SnGeAsTe (P4/mmm, no. 123); r2SCAN+rVV10; V/N: 25.0 Å³ per atom
Cr₃Si₅B (Pmmm, no. 47); r²SCAN; V/N: 10.9 Å³ per atom
InV₃O₉ (C2/c, no. 15); r²SCAN; V/N: 16.7 Å³ per atom
tetragonal cupric oxide (I4/mmm, no. 139); r2SCAN+U+rVV10; V/N: 9.9 Å³ per atom; vs experiment: CuO (C2/c): volume 10.11 Å³/atom (diffraction)